Simulation summary

## Mg2CdZnO4 (R3m)
DFT-PBEsol results
remark: without LO-TO splitting
maximum zone-center phonon frequency (no LO-TO splitting): 587 cm^-1

## ZnAg2 (I4/mmm, #139), +2.4% biaxial strain in the (100) plane
DFT-PBEsol results
DOS within ~0.2 eV of EF: 0.281 states/eV per atom
mean Fermi velocity ⟨vF⟩: 11.60 10⁵ m/s

## GaLiO2 (R-3m, #166)
DFT-PBEsol results
computed bandgap energy: 2.73 eV
measured: GaLiO2 (Pna21): band gap 5.2 eV

## CoB (Pnma, #62), -1.6% biaxial strain in the (001) plane
DFT-HSE06 results
frequency of the lowest Γ-point optical mode (negative values denote imaginary frequencies): 206.5 cm^-1

## ordered Ga0.5Al0.5P0.5Sb0.5 (Pmc2_1, #26), on the lattice of GaAlAsSb
DFT (LDA) results
frequency of the lowest Γ-point optical mode (negative values denote imaginary frequencies): 57.73 cm^-1

## PdPtCuHf (Pmmm, #47)
DFT-PBEsol results
Poisson's ratio νH in the Hill approximation: 0.396
polycrystalline longitudinal elastic wave velocity vl: 4.161 km/s
transverse wave speed cT in a polycrystalline solid: 1.728 km/s
elastic-constant Debye temperature TD: 235.0 K

## TeO2 (Fdd2), +3% biaxial strain in the (001) plane
PBE0 results
computed Eg^dir: 5.584 eV
measured: unstrained TeO2 (alpha-TeO2 (paratellurite), P41212): smallest direct gap 3.79 eV (powder, diffuse reflectance spectroscopy)

## Co2RuV (P4/mmm, #123)
DFT (LDA) results
E_form: -0.20 eV atom⁻¹

## AgPd2W (P4/mmm, #123)
DFT-HSE06 results
frequency of the lowest Γ-point optical mode (negative values denote imaginary frequencies): 89.00 cm^-1

## Cs2LiGaF6 (Fm-3m)
DFT-PBEsol results
frequency of the lowest Γ-point optical mode (negative values denote imaginary frequencies): -57.74 cm^-1
average high-frequency dielectric constant: 2.482
n_avg (long-wavelength limit, mean over directions): 1.575
birefringence (ne − no): 0.000

## As2SSe2 (R-3m, #166), -0.75% biaxial strain in the (0001) plane
DFT (LDA) results
atomic volume: 20.8 Å³/atom

## CsIrS2 (P63/mmc)
DFT-r2SCAN results
frequency of the lowest Γ-point optical mode (negative values denote imaginary frequencies): 38.77 cm^-1
average high-frequency dielectric constant: 8.208
n_avg (long-wavelength limit, mean over directions): 2.865

## ordered Ba0.5Ca0.5AuZn (C2/m, #12)
DFT-HSE06 results
atomic volume: 25.4 Å³/atom

## Cd2PbSe2S2 (Fmm2)
TASK results
harmonic mean of the directional hole effective masses: 0.453 m₀

## NbTaZrSi6 (P2, #3)
DFT-r2SCAN results
mean bond length between the Nb site and its 10 nearest neighbours: 2.734 angstrom

## Ga3AlCaO7 (P1, #1), +2% uniaxial strain along [010], other dimensions held
DD-RSH-CAM results
computed bandgap energy: 6.84 eV

## Ge2N2O (Cmc2_1, #36), -0.8% biaxial strain in the (001) plane
DFT-r2SCAN results
distance from Ge to its farthest first-shell neighbor: 1.829 angstrom
out-of-plane strain ε⊥ for the (001) orientation: 0.148 %

## V2Nb2CN3 (P2/m, #10)
SevenNet-0 (machine-learned potential) results
atomic volume: 10.0 Å³/atom

## Al2CuPt (I-4m2, #119)
DFT (LDA) results
computed bandgap energy: 0.00 eV

## ordered Ba0.5Sr0.5 (P-3m1, #164)
DFT-HSE06 results
DOS within ~0.2 eV of EF: 1.265 states/eV per atom
mean Fermi velocity ⟨vF⟩: 2.295 10⁵ m/s

## LaCaCsI6 (P312, #149)
PET-MAD-S 1.6 (machine-learned potential) results
VRH shear modulus G: 2.93 GPa
Young's modulus (Voigt–Reuss–Hill average): 7.88 GPa
c11: 16.52 GPa
c12: 9.22 GPa
c13: 6.90 GPa
c33: 7.13 GPa

## Al2VNb5 (I4/mmm, #139)
TM results
E_form: -0.15 eV atom⁻¹

## Ru2CaGeAs (I4mm, #107), on the lattice of SrRu2GeAs
DFT-PBEsol results
phonon contribution to the basal-plane electrical resistivity at room temperature: 33.44 uOhm cm
ρc (phonon-limited, 300 K): 23.34 uOhm cm
total EPC strength λ: 0.331
average distance an electron travels between collisions at room temperature: 5.868 nm

## Ni2CaB2 (C2/c, #15)
DFT-PBEsol results
remark: without LO-TO splitting
maximum zone-center phonon frequency (no LO-TO splitting): 814 cm^-1